Computed values

diamond (C), uniaxial strain ∥ [001]: +4.5%, transverse dimensions constant by DFT (PBEsol) -> strain energy 36.06 meV per atom, tension-positive uniaxial stress 45.33 GPa
Pd (Fm-3m), at 1.5 GPa by revTPSS -> mean atomic volume 14 Å³/atom; vs lab value: Pd (Fm-3m) at ambient pressure: volume 14.75 Å³/atom (diffraction)
Ba2HfMnO6 (P4/mmm, no. 123) by rSCAN (remark: not the ground state) -> max. atomic spin moment m_s 2.950 Bohr magnetons
BaK2S2 (P-3m1, no. 164) by r2SCAN meta-GGA -> mean atomic volume 33 Å³/atom
Lu2CdSe4 (Fd-3m), +1.5% biaxial strain in the (110) plane by DFT (PBEsol) -> conduction-band effective mass 0.13 m_0
SnPb4S4Se (R3m, no. 160) by rev-vdW-DF2 (remark: doubtful: the result may have an error that comes from the set-up or the analysis) -> mean distance between the Pb site and its first-shell neighbors 2.982 angstrom
BaSrZr2O6 (Amm2), +4.5% biaxial strain in the (001) plane, other dimensions held by r2SCAN meta-GGA -> calculated band gap 3.4 eV
Ru4HgPb (P-6m2, no. 187) by DFT (PBEsol) (remark: doubtful) -> total magnetic moment per atom 0.4 μ_B/atom
W2MoReSeS7, atomically thin sheet by DFT (PBEsol) -> D(E) averaged from about 0.2 eV below to about 0.2 eV above E_F 0.460 states/eV per atom, spin polarisation in the vicinity of the Fermi level 32.59 %, max. atomic spin moment m_s 0.316 Bohr magnetons
CuAl2-type CrSb2 (I4/mcm, no. 140), opposite spins on successive (001) layers by DFT-LDA -> D(E) averaged from about 0.4 eV below to about 0.4 eV above E_F 1.067 states/eV per atom, max. atomic spin moment m_s 0.971 Bohr magnetons; vs lab value: CrSb2 (marcasite, Pnnm): ordered moment 1.94 μB (for Cr, neutron diffraction)
TaVO5 (Pmn21) by PET-OMAD-S+D3(BJ) (machine-learned potential) -> softest optical mode frequency at q = 0 (negative if unstable) 14.89 cm^-1
CaCdC2O6 (R-3, no. 148), under biaxial strain of +0.5% in the (10-10) plane by PET-OMat-S (machine-learned potential) -> mean atomic volume 12 Å³/atom
InAlSn2O6 (R3, no. 146), under biaxial strain of +0.5% in the (0001) plane by DFT (PBEsol) -> harmonic average of the effective mass of holes over crystal directions 2.226 m_0, strain energy 0.428 meV per atom, average in-plane normal stress (+ tensile, − compressive) 1.339 GPa
1T-TiS2 (P-3m1), +2% biaxial strain in the (0001) plane, other dimensions held by r2SCAN+rVV10 -> average nearest-neighbor distance 2.438 angstrom, shortest bond length from S to its first coordination sphere 2.438 angstrom, largest S–ligand distance in the first coordination shell 2.438 angstrom
Pb3HfNb2O9 (Cmmm, no. 65), pressure: 6 GPa by DFT (PBE) -> D(E) averaged from about 0.4 eV below to about 0.4 eV above E_F 0.280 states/eV per atom
body-centered cubic Ti by DFT (PBE) -> D(E) averaged from about 0.2 eV below to about 0.2 eV above E_F 2.299 states/eV per atom, Fermi-surface average of v_F 2.907 10⁵ m/s
Sb2MnFeO6 (R3, no. 146), uniaxial strain ∥ [0001]: +3%, transverse dimensions constant by DFT (PBEsol) -> average nearest-neighbor distance 1.949 angstrom, shortest bond length from Mn to its first coordination sphere 1.904 angstrom, largest Mn–ligand distance in the first coordination shell 2.034 angstrom
ZrNb3Si2Ge2 (Pmm2, no. 25), under biaxial strain of -1.6% in the (001) plane by DFT (PBEsol) -> mean atomic volume 16 Å³/atom
Ti5CN4 (C2/m, no. 12) by PET-OMat-S (machine-learned potential) -> modulus of rigidity (Hill average) 169.4 GPa, Young's modulus E in the Hill approximation 419.3 GPa, polycrystalline Poisson's ratio ν (Hill average) 0.238, speed of sound (longitudinal, polycrystalline) 9.691 km/s, transverse sound velocity v_t of the polycrystalline aggregate 5.684 km/s, Debye temperature derived from elastic moduli 878.6 K; vs lab value: Ti5CN4 (alloy, Fm-3m): Young's modulus 451 GPa (298 K, sound velocity), Poisson's ratio 0.212 (298 K, sound velocity)
Pb2SbVO6 (Amm2, no. 38) by r2SCAN meta-GGA (remark: doubtful: it includes the strain energy of another functional's geometry) -> formation energy -1.7 eV atom⁻¹
MnFeNi6 (P4/mmm), +1.2% biaxial strain in the (110) plane by DFT (PBE) -> out-of-plane strain ε_⊥ for the (110) orientation -0.702 %
W3Ge2Si4 (Cm, no. 8) by PET-OMat-S (machine-learned potential) -> B_0 198 GPa
YNiAl (P-62m) by DFT (PBEsol) -> formation energy -0.6 eV atom⁻¹
KScTi2O6 (Amm2) by SevenNet-l3i5 (machine-learned potential) -> softest optical mode frequency at q = 0 (negative if unstable) -90.04 cm^-1
In2Al2N3As (Pm, no. 6) by DFT (PBEsol) -> lattice parameter along the a axis 5.613 angstrom, cell parameter along the b axis 3.531 angstrom, unit-cell edge length c 6.194 angstrom, mass per unit volume 5.420 g/cm^3, average nearest-neighbor distance 2.035 angstrom, lattice angle β of the conventional cell 91.40 °
Re2SSe3 (P3m1, no. 156), fixed W2SSe3 cell by DFT-LDA -> D(E) averaged from about 0.2 eV below to about 0.2 eV above E_F 0.850 states/eV per atom
GeH2 (P43212), +2.25% shear strain between [100] and [001] by HSE06@PBE -> calculated band gap 1.5 eV
Föppl-structure LiO by HSE06@PBE -> calculated smallest valence-to-conduction band gap at the same k-point 4.226 eV; vs lab value: optical gap 3.0 eV (powder, 295 K, UV/Vis diffuse reflectance)
TlGaPAs (R3m, no. 160) by PW91 -> mean atomic volume 26 Å³/atom
Ge5C7 (P3m1, no. 156) by MACE-MPA-0 (machine-learned potential) -> softest optical mode frequency at q = 0 (negative if unstable) 35.04 cm^-1
VSnSe4 (P2/m, no. 10) by PBE+D3(BJ) -> mass per unit volume 6.004 g/cm^3, average nearest-neighbor distance 2.537 angstrom, lattice parameter along the a axis 5.679 angstrom, cell parameter along the b axis 3.557 angstrom, unit-cell edge length c 6.651 angstrom, lattice angle β of the conventional cell 91.81 °
Sr2Mn2ZnPb3 (I4mm, no. 107) by SevenNet-0 (machine-learned potential) -> formation energy 0.0 eV atom⁻¹